Calculated properties

## NaLi2BiI6 [R3]
PET-OMat-S (machine-learned potential) results
c44: 5.96 GPa
polycrystalline Poisson's ratio ν (Hill average): 0.304
speed of sound (longitudinal, polycrystalline): 2.265 km s⁻¹
vt (polycrystal): 1.202 km s⁻¹
Debye temperature from elastic constants: 120.2 K

## orthorhombic RbBeBr₂Cl [Cmc2₁]
r2SCAN-L results
remark: doubtful
hole conductivity effective mass (directional harmonic mean): 1.757 m₀

## hexagonal CrC₂ [P6/mmm]
OFR2 results
remark: not the ground state
D(E) averaged from about 0.2 eV below to about 0.2 eV above EF: 0.375 states/eV per atom
⟨vF⟩: 4.046 10⁵ m/s
DOS spin polarization near EF: -1.31 %
largest atomic spin magnetic moment: 2.220 Bohr magnetons

## rock-salt TaC [Fm-3m]
PET-OMAD-S (machine-learned potential) results
V/N: 10.9 Å³/atom
measured: volume = 11.04 Å³/atom (diffraction)